Computed values

At the DFT (PBEsol) level, W2VSi2Ge [Cmmm] (remark: without LO-TO splitting) shows a top zone-centre optical mode of 417 1/cm.
At the PET-OMat-S (machine-learned potential) level, NaLuSe2 [R-3m] shows a volume of 25.1 Å³ per atom.
At the BLYP level, TaRu3 [Pm-3m] shows a volume of 15.4 Å³ per atom.
According to hybrid DFT (HSE06), ScAlN2 [P-4m2] has a theoretical band gap of 3.32 eV.
According to DFT (PBEsol), HfTiAu2 [P4mm] has a C13 of 128.3 GPa, a C33 of 229.8 GPa, a C44 of 95.51 GPa, a Poisson's ratio from the Hill-averaged bulk and shear moduli of 0.307, a longitudinal acoustic velocity (polycrystalline average) of 4.161 km s⁻¹ and a transverse sound velocity vt of the polycrystalline aggregate of 2.197 km s⁻¹.
In experiments on unstrained MoNi4 (I4/m), the volume is 11.66 Å³/atom (diffraction). According to DFT (PBEsol), MoNi4 [I4/m] (-1.5% biaxial strain in the (001) plane) has a volume of 11.1 Å³ per atom.
According to rMS-RPBEl, AgCuAl2O4 [P-6m2] (+0.5% biaxial strain in the (0001) plane) has a strain energy Es of 0.414 meV per atom and an average in-plane stress (tensile positive) of 1.691 GPa.
According to DFT (PBEsol), AlNbO4 [F-43m] has a bulk modulus B0 of 95 GPa.
At the DFT (PBEsol) level, NbNi [P4/nmm] shows a frequency of the lowest Γ-point optical mode (negative values denote imaginary frequencies) of 161.7 1/cm.
According to r2SCAN+rVV10, Ge2SeS [Cm] (remark: doubtful: the gap is so narrow that the bands may be inverted) has a CBM effective mass of 0.30 m₀.
In experiments on AgInSe2 (I-42d), the formation enthalpy is -0.6265 eV/atom. At the PBEsol+D3 level, silver indium selenide [P3m1] (remark: doubtful: it includes the strain energy of another functional's geometry) shows an E_f of -0.28 eV atom⁻¹.
At the v2-sregTM level, Al5As4Sb [Imm2] shows a directional harmonic mean hole mass ⟨1/mh*⟩⁻¹ of 0.356 m₀.
At the BEEF-vdW level, Fe3GaSi2 [P6/mmm] shows an E_f of -0.27 eV atom⁻¹.
According to PET-OMat-S (machine-learned potential), Pt2Ni2GeSi [P4mm] has a Hill shear modulus of 49.79 GPa, an E_Hill of 137.5 GPa, a C11 of 237.4 GPa, a C12 of 174.8 GPa, a C13 of 148.6 GPa and a C33 of 323.5 GPa.
According to rSCAN, Ta3NbNi4Ga4 [P-43m] (remark: doubtful: it includes the strain energy of another functional's geometry) has an E_f of -0.40 eV atom⁻¹.
According to DFT (r2SCAN), LaY3O [P4/mmm] (remark: doubtful: the cell and its end members may not have kept one structure) has a ΔE_mix vs. Pm-3m La4O and Pm-3m Y4O of -42.02 meV per atom.